B1 CaSe; PBE0; computed Eg 3.75 eV [experimental value: band gap = 3.85 eV]
CuAu-ordered GaInP2 [P-4m2]; PBEsol; wavenumber of the lowest-lying optical phonon at the Brillouin zone centre (negative if imaginary) 79.10 cm-1
SnO, sheet; PBEsol; cell length a 3.792 Å; mean nearest-neighbour (NN) spacing 2.230 Å; geometric thickness (center to center of the outermost atoms) 2.348 Å
La₂Au₂GeSn [P3m1, #156]; PET-MAD-S 1.6 (machine-learned potential); ΔEf -0.93 eV atom⁻¹
Ti₃Al₃C₅ [P6₃/mmc, #194]; PBE; D(E) averaged from about 0.4 eV below to about 0.4 eV above EF 0.132 states/eV per atom
NbVN₂ [P4/mmm, #123]; AM05 (remark: doubtful: it includes the strain energy of another functional's geometry); ΔEf -1.25 eV atom⁻¹
Pb₃HfNb₂O₉ [Cmmm, #65], +1% biaxial strain parallel to (001); r2SCAN; longest Nb bond length in the first coordination shell 2.071 Å; ε⊥ (normal to the (001) plane) -0.637 %
Hf3ZrN4 [Pm-3m]; LDA; D(E) averaged from about 0.2 eV below to about 0.2 eV above EF 0.302 states/eV per atom; shear modulus (VRH average) 179.7 GPa; aggregate Young's modulus Y (VRH) 449.8 GPa; second-order elastic constant C11 683.3 GPa; second-order elastic constant C12 111.7 GPa; second-order elastic constant C44 130.4 GPa
Cu₃Sb [Pmmn, #59], keeping the Ni₃Sb lattice; PBE; D(E) averaged from about 0.2 eV below to about 0.2 eV above EF 0.152 states/eV per atom
HgZnSe₂ [P3m1, #156]; Stillinger-Weber (force field); wavenumber of the lowest-lying optical phonon at the Brillouin zone centre (negative if imaginary) 56.40 cm-1
Ba₂ZrMoO₆ [Fm3̄m, #225], -1.2% strain applied along the [111] axis; PBEsol (remark: doubtful); highest spin moment of any atom 0.400 μB
GaAl2BN4 [P3m1], at 12 GPa; PBEsol; computed Eg 3.71 eV